Calculated properties

Mg$_{2}$Se$_{3}$Te$_{3}$Zn$_{4}$ in Cm, no. 8, $\mathrm{Sb_{Te}}$ center (next to 4 Zn), 1/9 substitution / r2SCAN meta-GGA / cell length a 15.84 angstrom / unit cell dimension b 4.159 angstrom / cell parameter along the c axis 10.18 angstrom / average of the 4 shortest interatomic distances from the doping site 2.618 angstrom / relative change in volume per atom -0.213 %
silver orthosilicate (Ag$_{4}$SiO$_{4}$) in P4$_{2}$/n, no. 86, $\mathrm{Sb_{Si}}$ center, 1/4 substitution / r2SCAN meta-GGA / cell length a 7.591 angstrom / cell parameter along the c axis 4.701 angstrom / average of the 4 shortest interatomic distances from the doping site 1.920 angstrom / relative change in volume per atom 3.541 %
Pd$_{2}$TiV$_{5}$ in P-4m2, no. 115, $\mathrm{Sc_{Ti}}$ center, 1/4 substitution / r2SCAN meta-GGA / cell length a 4.822 angstrom / cell parameter along the c axis 4.859 angstrom / average of the 14 shortest interatomic distances from the doping site 2.846 angstrom / relative change in volume per atom 0.896 %
orthorhombic perovskite CaO$_{3}$V, $\mathrm{Na_{Ca}}$ center, 1/8 substitution / r2SCAN meta-GGA / cell length a 5.301 angstrom / unit cell dimension b 7.504 angstrom / cell parameter along the c axis 5.277 angstrom / average of the 8 shortest interatomic distances from the doping site 2.535 angstrom / relative change in volume per atom -0.669 %
La$_{8}$Sb$_{5}$Si in I-4, no. 82 / r2SCAN meta-GGA / cell length a 9.637 angstrom / cell parameter along the c axis 9.711 angstrom
GeRu$_{4}$Si$_{3}$ in P4/mmm, no. 123, $\mathrm{Ga_{Ge}}$ center, 1/4 substitution / r2SCAN meta-GGA / cell length a 2.933 angstrom / cell parameter along the c axis 11.77 angstrom / average of the 8 shortest interatomic distances from the doping site 2.601 angstrom / relative change in volume per atom -0.172 %
CuPt$_{7}$ in Fm-3m, no. 225, $\mathrm{Sc_{Cu}}$ center, 1/4 substitution / r2SCAN meta-GGA / cell length a 7.833 angstrom / average of the 12 shortest interatomic distances from the doping site 2.794 angstrom / relative change in volume per atom 1.080 %
C$_{4}$SiTaTi$_{2}$ in P3m1, no. 156 / r2SCAN meta-GGA / cell length a 3.284 angstrom / cell parameter along the c axis 10.88 angstrom
Se$_{10}$Sn$_{2}$Ti$_{2}$Zr, two-dimensional crystal / r2SCAN meta-GGA / cell length a 3.733 angstrom / unit cell dimension b 16.36 angstrom / geometric thickness (center to center of the outermost atoms) 3.222 angstrom
SmRh in Pm-3m / DFT (PBEsol) / cell length a 3.417 angstrom / density 10.54 g/cm³ / nearest-neighbor distance averaged over all atoms 2.960 angstrom / min. internuclear distance 2.960 angstrom; vs measured: a = 3.466 Å (CsCl type, 298 K)
TmPd2Sn in No. 225 / DFT (PBEsol) / cell length a 6.668 angstrom / density 11.21 g/cm³ / nearest-neighbor distance averaged over all atoms 2.887 angstrom / min. internuclear distance 2.887 angstrom; vs measured: a = 6.74 Å (diffraction)
AgLa$_{2}$Pd$_{4}$Si$_{3}$ in P-4m2, no. 115, $\mathrm{Cu_{Pd}}$ center (site 2 of 3), 1/16 substitution / r2SCAN meta-GGA / cell length a 4.333 angstrom / cell parameter along the c axis 10.09 angstrom / average of the 4 shortest interatomic distances from the doping site 2.439 angstrom / relative change in volume per atom -0.382 %
hexagonal La2O3 in P-3m1, Si substituting for O (6-fold site), 11.1% Si / r2SCAN meta-GGA / cell length a 4.022 angstrom / cell parameter along the c axis 6.512 angstrom / average of the 6 shortest interatomic distances from the doping site 3.010 angstrom / relative change in volume per atom 11.39 %
Hf$_{5}$N$_{7}$Zr$_{2}$ in I4/mmm, no. 139, $\mathrm{C_{N}}$ center (site 2 of 4), C doping level: 14.3% / r2SCAN meta-GGA / cell length a 3.224 angstrom / cell parameter along the c axis 31.95 angstrom / average of the 6 shortest interatomic distances from the doping site 2.273 angstrom / relative change in volume per atom 1.158 %
CoCu6Al in R-3m, Au substituting for Co, 1 in 4 / DFT (PBEsol) / cell length a 4.049 angstrom / cell parameter along the c axis 19.94 angstrom / average of the 8 shortest interatomic distances from the doping site 2.557 angstrom / relative change in volume per atom 2.054 %
kesterite Cu$_{2}$GeTe$_{4}$Zn, $\mathrm{Pd_{Cu}}$ center (site 2 of 2), 1/8 substitution / r2SCAN meta-GGA / cell length a 6.024 angstrom / cell parameter along the c axis 12.04 angstrom / average of the 4 shortest interatomic distances from the doping site 2.618 angstrom / relative change in volume per atom 0.373 %
Fe$_{2}$Ni$_{3}$Pt$_{3}$ in I4$_{1}$22, no. 98 / DFT (PBEsol) / cell length a 5.303 angstrom / cell parameter along the c axis 14.36 angstrom
GeSi3C3Sn in P1 / r2SCAN meta-GGA / cell length a 3.304 angstrom / unit cell dimension b 5.953 angstrom / cell parameter along the c axis 11.74 angstrom
YCu2Si2 in I4/mmm / r2SCAN meta-GGA / cell length a 3.961 angstrom / cell parameter along the c axis 9.928 angstrom / density 5.803 g/cm³ / nearest-neighbor distance averaged over all atoms 2.496 angstrom / min. internuclear distance 2.348 angstrom
Li$_{8}$O$_{6}$Ta in R-3, no. 148 / r2SCAN meta-GGA / cell length a 5.397 angstrom / cell parameter along the c axis 15.31 angstrom
4H-SiC in P63mc, Be substituting for Si (site 1 of 2), 1 in 36 / r2SCAN meta-GGA / cell length a 3.074 angstrom / cell parameter along the c axis 10.09 angstrom / average of the 4 shortest interatomic distances from the doping site 1.911 angstrom / relative change in volume per atom -0.143 %
HfIn$_{2}$Pt$_{4}$Sc in P-6m2, no. 187, $\mathrm{W_{Hf}}$ center, 1/4 substitution / r2SCAN meta-GGA / cell length a 4.463 angstrom / cell parameter along the c axis 8.538 angstrom / average of the 8 shortest interatomic distances from the doping site 2.834 angstrom / relative change in volume per atom -0.972 %
Pb7S3Se4 in C2/m, As substituting for S (site 2 of 2), 1 in 9 / r2SCAN meta-GGA / cell length a 7.433 angstrom / unit cell dimension b 4.288 angstrom / cell parameter along the c axis 24.87 angstrom / average of the 6 shortest interatomic distances from the doping site 2.972 angstrom / relative change in volume per atom -0.188 %
B$_{6}$V$_{2}$W in P6/mmm, no. 191, $\mathrm{Ti_{V}}$ center, 1/6 substitution / r2SCAN meta-GGA / cell length a 5.237 angstrom / cell parameter along the c axis 3.106 angstrom / average of the 12 shortest interatomic distances from the doping site 2.339 angstrom / relative change in volume per atom 0.825 %
AlAs$_{3}$Ga$_{4}$P$_{2}$ in Imm2, no. 44, $\mathrm{Ge_{As}}$ center (site 2 of 3), 1/15 substitution / r2SCAN meta-GGA / cell length a 3.952 angstrom / unit cell dimension b 3.941 angstrom / cell parameter along the c axis 27.98 angstrom / average of the 4 shortest interatomic distances from the doping site 2.409 angstrom / relative change in volume per atom 0.131 %
Al$_{4}$CN$_{3}$V$_{8}$ in P-3m1, no. 164 / r2SCAN meta-GGA / cell length a 2.851 angstrom / cell parameter along the c axis 26.29 angstrom
Ca$_{6}$GaZn in I4/mmm, no. 139 / r2SCAN meta-GGA / cell length a 5.296 angstrom / cell parameter along the c axis 18.97 angstrom / density 2.344 g/cm³ / nearest-neighbor distance averaged over all atoms 3.314 angstrom / min. internuclear distance 3.170 angstrom
Mo$_{3}$S$_{8}$Zr in Imm2, no. 44, $\mathrm{P_{S}}$ center (site 2 of 4), 1/16 substitution / r²SCAN+D3(BJ) / cell length a 3.249 angstrom / unit cell dimension b 24.47 angstrom / cell parameter along the c axis 5.677 angstrom / average of the 3 shortest interatomic distances from the doping site 2.513 angstrom / relative change in volume per atom -0.081 %
MgO$_{7}$Zn$_{6}$ in Imm2, no. 44 / r2SCAN meta-GGA / cell length a 3.224 angstrom / unit cell dimension b 22.54 angstrom / cell parameter along the c axis 4.545 angstrom
Hg$_{3}$MgTe$_{6}$Zn$_{2}$ in P3m1, no. 156, $\mathrm{Al_{Hg}}$ center (site 1 of 3), 1/9 substitution / r2SCAN meta-GGA / cell length a 4.527 angstrom / cell parameter along the c axis 22.18 angstrom / average of the 4 shortest interatomic distances from the doping site 2.640 angstrom / relative change in volume per atom -0.129 %
Cd$_{2}$Hg$_{2}$Se$_{3}$Te in P1, no. 1 / r2SCAN meta-GGA / cell length a 4.433 angstrom / unit cell dimension b 7.660 angstrom / cell parameter along the c axis 7.662 angstrom
Ca$_{2}$Ga$_{2}$O$_{5}$ in Ima2, no. 46, $\mathrm{Lu_{Ca}}$ center, Lu doping level: 12.5% / r2SCAN meta-GGA / cell length a 14.68 angstrom / unit cell dimension b 5.572 angstrom / cell parameter along the c axis 5.364 angstrom / average of the 7 shortest interatomic distances from the doping site 2.338 angstrom / relative change in volume per atom 0.937 %